At the DFT (LDA) level, MgZn₃Se₃Te (Amm2) (+3% (001) biaxial strain) shows a volume of 24.7 A^3/atom. At the MACE-MPA-0 (machine-learned potential) level, ZnGa₄P₄S (R3m) (+1.5% (11-20) biaxial strain) shows a volume of 21.2 A^3/atom. According to PET-MAD-S 1.6 (machine-learned potential), ZrTiGe₂Sb₂ (P4mm) has a volume of 20.0 A^3/atom. According to SevenNet-0 (machine-learned potential), BaSrBiTaO6 (Cm) has a volume of 15.7 A^3/atom. At the PET-OMAD-S (machine-learned potential) level, Ir₃PtGe₄ (P4/mmm) shows a volume of 14.6 A^3/atom. At the DFT (LDA) level, LuTlS2 (R-3m) shows a volume of 23.1 A^3/atom. At the SevenNet-l3i5+D3(BJ) (machine-learned potential) level, SiP (R3m) shows a volume of 19.6 A^3/atom. As measured, SiP (Cmc21) has a volume of 20.64 Å³/atom (293 K, diffraction). According to r²SCAN+D4, MgHg₃S₃Te (Pmn2₁) has a volume of 27.0 A^3/atom. According to DFT-PBEsol, MgSnPAs (I212121) has a volume of 26.1 A^3/atom. At the GFN1-xTB (tight binding) level, Ge₃Sn (P-4m2) shows a volume of 26.1 A^3/atom. According to DFT-r2SCAN, HfTiVN3 (P3m1) (-1.6% biaxial strain in the (0001) plane) has a volume of 9.8 A^3/atom. According to DFT-HSE06, NiAuIn (F-43m) has a volume of 18.2 A^3/atom. According to MACE-MPA-0+D3(BJ) (machine-learned potential), CaPbCdO₂ICl (Cm) has a volume of 23.1 A^3/atom. At the MACE-MPA-0 (machine-learned potential) level, Zr₂Cu₃ (P4/nmm) shows a volume of 16.4 A^3/atom. At the DFT-PBEsol level, PbRuF₆ (R-3) shows a volume of 16.5 A^3/atom. According to MACE-MPA-0 (machine-learned potential), LiCdGaTe₃ (Cm) has a volume of 32.5 A^3/atom. According to DFT-r2SCAN, CoTe₅ (P2/m) (at 3 GPa) has a volume of 26.9 A^3/atom. According to vdW-DF2, SrCa₃S₄ (P4/mmm) (uniaxial strain ∥ [110]: -0.75%) has a volume of 25.8 A^3/atom. At the WC level, Sn₅C (P3m1) shows a volume of 28.0 A^3/atom. According to DFT-PBEsol, LaBiO3 (R-3) has a volume of 16.9 A^3/atom. According to HSE06+D3, CS₁₄ (R-3m) (at 3 GPa) has a volume of 22.2 A^3/atom. In experiments on CS14 (R-3m) at ambient pressure, the volume is 25.30 Å³/atom (diffraction). According to r²SCAN+D3(BJ), VMoSe₃Te (P3m1) has a volume of 21.6 A^3/atom. At the DFT-r2SCAN level, Cs2PoBrCl5 (I4mm) shows a volume of 34.5 A^3/atom. According to rigid-ion Morse (force field), SiO₂ (P1) has a volume of 17.9 A^3/atom. In the lab, SiO2 (P1) shows a volume of 14.74 Å³/atom (diffraction). At the DFT-HSE06 level, CsRb₂LiF₄ (Imm2) shows a volume of 20.8 A^3/atom. At the DFT-PBEsol level, Sc₂In₃AlN₆ (C2/m) shows a volume of 11.4 A^3/atom. At the DFT (LDA) level, Ge₂Sn₅C (Pmm2) shows a volume of 25.0 A^3/atom. At the PET-MAD-S 1.6 (machine-learned potential) level, Mo3Rh2Cu3 (Amm2) (remark: doubtful: it relaxed to a cell whose proportions differ from the given one's by over 8%) shows a volume of 13.8 A^3/atom. According to DFT (LDA), CsOsF₆ (R-3) has a volume of 14.7 A^3/atom. At the MACE-MPA-0 (machine-learned potential) level, NiAu₃ (P4/mmm) shows a volume of 16.3 A^3/atom. According to PET-OMat-S (machine-learned potential), VCuAs (P4/nmm) has a volume of 14.5 A^3/atom. At the DFT (LDA) level, WRuPtNi (I-4m2) shows a volume of 13.3 A^3/atom.